First-principles data

Ge1 S4 Sb2, nanosheet, both in-plane lattice constants changed by -1% / r2SCAN meta-GGA / calculated band-gap energy: 0.44 eV
B2 S2 Te1 in No. 109 / HSE06 hybrid DFT / calculated band-gap energy: 2.69 eV
Pb5S3Te2 in I4/mmm / GGA-PBEsol / calculated band-gap energy: 0.00 eV
K2AgAlCl6 in Fm-3m / HSE06 hybrid DFT / calculated band-gap energy: 3.70 eV
K3 Sb1 in No. 194 / GGA-PBE / calculated band-gap energy: 0.43 eV; vs expt.: band gap 1.1 eV (α)
Cu1 O1 S1 Y1 in No. 25, under biaxial strain of +2.4% in the (001) plane / r2SCAN meta-GGA / calculated band-gap energy: 0.22 eV
TaPtNi2Si4 in Pm / DFT-LDA / calculated band-gap energy: 0.00 eV
Sb1 Te4 in No. 124 / HSE06 hybrid DFT / calculated band-gap energy: 0.00 eV
Li2 O6 Te1 Zr1 in No. 146, under biaxial strain of -1.6% in the (0001) plane / r2SCAN+D3(BJ)-ATM+SOC / calculated band-gap energy: 3.86 eV; vs expt.: unstrained Li2 O6 Te1 Zr1 (R3): band gap 4.06 eV
B1 PbS / LDA (VWN) / calculated band-gap energy: 0.36 eV; vs expt.: band gap 0.4 eV (galena)
Cu7 In1 O4 in No. 12, [001] axis strained uniaxially by +1% / DFT-LDA / calculated band-gap energy: 0.51 eV
Bi3SbS6, sheet / HSE06@PBE / calculated band-gap energy: 1.43 eV
C1 Mo2 N3 Ti2 in No. 156 / rev-vdW-DF2 / calculated band-gap energy: 0.00 eV
Li2 Mo1 O6 Sn1 in No. 146 / GW (G₀W₀@PBE) / calculated band-gap energy: 3.37 eV
Ga2 Ir1 Ru1 in No. 123 / DFT-LDA / calculated band-gap energy: 0.00 eV
ordered ZnS₀.₅Se₀.₅ in No. 156, uniaxial strain ∥ [0001]: -2.25%, transverse dimensions constant / HSE06@PBE / calculated band-gap energy: 2.79 eV